At the r²SCAN level, Ca₂MnPd₃As₄ in P4̄m2 shows an atomic volume of 19.1 A^3/atom.

At the r2SCAN+rVV10 level, Ba₂AlSbS₅ in Pnma shows an atomic volume of 26.9 A^3/atom.

At the r²SCAN level, Li₂AmN₂ in P3̄m1 shows an atomic volume of 11.5 A^3/atom.

At the r²SCAN level, RbMo₆Se₇ in R3̄ shows an atomic volume of 24.0 A^3/atom. When it is measured, the volume is 23.13 Å³/atom (diffraction).

According to r²SCAN, Pd₅SnAs in P4/mmm has an atomic volume of 16.2 A^3/atom.

At the r²SCAN level, La₄MgNi in F4̄3m shows an atomic volume of 30.4 A^3/atom.

According to r2SCAN+U, Rb2NpI5Cl in I4mm has an atomic volume of 45.0 A^3/atom.

According to r2SCAN+rVV10, C13H13AgN6O4 in P-1 has an atomic volume of 9.4 A^3/atom.

According to r²SCAN, Sc₄BC₄ in P4/mmm has an atomic volume of 12.4 A^3/atom.

According to r²SCAN, Y₂CuAu in Fm3̄m has an atomic volume of 22.0 A^3/atom.

At the r2SCAN+rVV10 level, CsTlSnCl₆ in P312 shows an atomic volume of 36.5 A^3/atom.

At the r²SCAN level, YRhPtAu in Pmmm shows an atomic volume of 17.4 A^3/atom.

At the r2SCAN+rVV10 level, C₄H₈N₁₀O₄ in P2₁/c shows an atomic volume of 9.3 A^3/atom. Measurements on C4H8N10O4 (P21/c) find a volume of 10.07 Å³/atom (296 K, diffraction).

According to r²SCAN, TbCu₂Si₂ in I4/mmm has an atomic volume of 15.6 A^3/atom.

According to r2SCAN+rVV10, K₂Y₂SnS₆ in C2/m has an atomic volume of 26.8 A^3/atom.

According to r2SCAN+rVV10, Al(OH)₂At·2H₂O in C2/c has an atomic volume of 12.2 A^3/atom.

At the r²SCAN level, ScHf₄Co₅ in P4/mmm shows an atomic volume of 15.9 A^3/atom.

At the r²SCAN level, Y₃Co₈Zn in R3m shows an atomic volume of 14.7 A^3/atom.

At the r²SCAN level, Ti4ZnBi2 in I4/mcm shows an atomic volume of 20.2 A^3/atom.

According to r²SCAN, Sc₂PtGe₂ in C2/m has an atomic volume of 18.3 A^3/atom.

According to r2SCAN+U, CuNbO₃Cl in P1̄ has an atomic volume of 14.5 A^3/atom.

At the r²SCAN level, V₂Ir₃Ga in P4/mmm shows an atomic volume of 13.8 A^3/atom.

At the r²SCAN level, Ce₃Cu₄Ge₄ in Immm shows an atomic volume of 18.9 A^3/atom.

According to r²SCAN, Ca₃Fe₄Si₄ in I4̄3m has an atomic volume of 17.9 A^3/atom.

At the r2SCAN+rVV10 level, Li6I5Br in C2/m shows an atomic volume of 25.5 A^3/atom.

According to r²SCAN, Zr₄ZnGa₃ in Pmm2 has an atomic volume of 19.2 A^3/atom.

At the r2SCAN+rVV10 level, Y2AsI2 in P-3m1 shows an atomic volume of 31.6 A^3/atom.

According to r2SCAN+rVV10, K2MnHfSe4 in P2/m has an atomic volume of 25.4 A^3/atom.

According to r²SCAN, Sr2Pt3CuGe4 in P-4m2 has an atomic volume of 19.5 A^3/atom.

According to r²SCAN, Fr2SrTa2O7 in I4/mmm has an atomic volume of 17.1 A^3/atom.

At the r²SCAN level, Cs2KIrO6 in Fm-3m shows an atomic volume of 18.1 A^3/atom.

According to r²SCAN, La₂CuAu₃Sn₄ in P4̄m2 has an atomic volume of 23.8 A^3/atom.